When MnCr2Te4 [P-1] is calculated with PET-OMat-S (machine-learned potential), the E_f is -0.2 eV per atom.

We ran r2SCAN on BeZnHgTe3 [Cc] and found that its theoretical E_g (direct) is 1.468 eV.

When orthorhombic PbSi7 [Cmm2, no. 35] is calculated with PBEsol, the atomic volume is 23 Å^3/atom.

We ran r2SCAN on CsRb2Ir3Te6 [Cm] (remark: doubtful) and found that its electron effective mass is 0.29 m_0.

We ran LDA on L12 Pt3Ag and found that its theoretical VBM–CBM gap is 0.0 eV.

We ran r2SCAN on RuAsP [Pmn21] (+1% biaxial strain in the (001) plane) and found that its atomic volume is 16 Å^3/atom.

We ran PBEsol on Cu2TlAlTe4 [I-42m] and found that its softest optical mode frequency at q = 0 (negative if unstable) is 41.86 cm⁻¹, its directionally averaged lattice thermal conductivity κ_L at room temperature is 5.850 W/mK, its lattice thermal conductivity perpendicular to the c axis at room temperature is 6.263 W/mK, its c-axis κ_lat at room temperature is 5.023 W/mK and its mean κ_lat of the monoisotopic crystal at room temperature is 5.914 W/mK.

When TiPdGe [P-62m] is calculated with MS2, the atomic volume is 15 Å^3/atom. In the lab, it shows a volume of 15.52 Å³/atom (293 K, diffraction).

When tetragonal Au2NiGa [P4/mmm, no. 123] is calculated with WC, the mean density of states in a window of roughly ±0.2 eV centred on E_F is 0.478 states/eV per atom and the average v_F is 5.048 10⁵ m/s.

We ran r2SCAN on tetragonal Sr2ZrTiN4 [P4mm, no. 99] and found that its ρ_calc is 4.891 g/cc, its mean nearest-neighbour distance is 2.121 angstrom, its length of lattice vector a is 3.958 angstrom, its lattice parameter c is 8.028 angstrom and its mean distance between the Sr site and its first-shell neighbors is 3.013 angstrom.

We ran HSE06 on InAl5As3P3 [P3m1] (-3% biaxial strain in the (0001) plane) and found that its length of lattice vector a is 3.870 angstrom, its lattice parameter c is 19.92 angstrom, its ρ_calc is 3.647 g/cc, its mean nearest-neighbour distance is 2.393 angstrom, its d_min(P–first shell) is 2.366 angstrom and its longest P–X distance (X = first-shell neighbor) is 2.371 angstrom.

We ran MACE-MPA-0 (machine-learned potential) on Sr2EuCaMg2 [I4/mmm] (remark: not the ground state) and found that its atomic volume is 39 Å^3/atom.

We ran PBE0+SOC on monoclinic Na2Ga2SeTe3 [C2, no. 5] and found that its atomic volume is 32 Å^3/atom.

When rhombohedral W3Mo3SnGe [R3, no. 146] is calculated with PBEsol, the electrical resistivity at 300 K is 18 μΩ·cm.

When Hf3NbC2N2 [P-6m2] is calculated with LDA, the mean density of states in a window of roughly ±0.2 eV centred on E_F is 0.244 states/eV per atom.

We ran PBEsol on monoclinic Sr2SnS4 [P2_1/m, no. 11] (remark: without LO-TO splitting) and found that its maximum zone-center phonon frequency (no LO-TO splitting) is 376 cm⁻¹.